Computed values

trigonal hafnium tungsten carbide HfW2C3 in P-3m1, No. 164 was studied in vdW-DF2 (remark: doubtful: it includes the strain energy of another functional's geometry), where its ΔEf equals -0.2 eV atom⁻¹.

ZrAuZn2 in F-43m was studied in DFT-HSE06 (remark: doubtful: it includes the strain energy of another functional's geometry), where its ΔEf equals -0.4 eV atom⁻¹.

Within AM05, PbSiCSn in R3m is found to have a ΔEf of 0.6 eV atom⁻¹.

Within vdW-DF-C09, triclinic Ag2LiInBr2Cl4 in P1, No. 1 is found to have a ΔEf of -1.3 eV atom⁻¹.

orthorhombic cadmium zinc oxide CdZn5O6 in C222, No. 21 was studied in r²SCAN+D3(BJ)-ATM (remark: doubtful: it includes the strain energy of another functional's geometry), where its ΔEf equals -1.5 eV atom⁻¹.

Within DFT-HSE06, CoNi3Cu2 in P3m1 (remark: doubtful) is found to have a ΔEf of 0.0 eV atom⁻¹.

Within mBEEF, orthorhombic barium magnesium oxide Ba2MgO3 in Immm, No. 71 is found to have a ΔEf of -2.6 eV atom⁻¹.

Within r²SCAN+D3(BJ), tetragonal vanadium selenide V2Se in P4/nmm, No. 129 is found to have a ΔEf of -0.5 eV atom⁻¹.

rhombohedral Sn3SbO4F3 in R3, No. 146 was studied in r²SCAN+rVV10, where its ΔEf equals -1.8 eV atom⁻¹.

orthorhombic intermetallic TaNb2Pd6Al3 in Cmmm, No. 65 was studied in WC (remark: doubtful: it includes the strain energy of another functional's geometry), where its ΔEf equals -0.6 eV atom⁻¹.

tetragonal gallium orthoniobate in I-4, No. 82 was studied in DFT-PBEsol, where its ΔEf equals -2.3 eV atom⁻¹.

tetragonal molybdenum ruthenium silicide MoRu5Si4 in P4/mmm, No. 123 was studied in BEEF-vdW, where its ΔEf equals -0.5 eV atom⁻¹.

tetragonal yttrium orthotantalate in I41/amd, No. 141 was studied in DFT-PBEsol, where its ΔEf equals -3.2 eV atom⁻¹. When YTaO4 (M' monoclinic, P2/c) is measured, the formation enthalpy is -2067 kJ/mol (powder, 298 K, oxide melt solution calorimetry with literature oxide enthalpies).

Within WC, orthorhombic Cu2CdSiS4 in Pmn21, No. 31 (remark: doubtful: it includes the strain energy of another functional's geometry) is found to have a ΔEf of -0.5 eV atom⁻¹.

Within DFT-HSE06, tetragonal potassium magnesium hafnium telluride K2MgHfTe4 in I-42m, No. 121 is found to have a ΔEf of -1.1 eV atom⁻¹.

trigonal indium gallium aluminum phosphide In2GaAlP4 in P3m1, No. 156 was studied in PET-OMAD-S (machine-learned potential), where its ΔEf equals -0.3 eV atom⁻¹.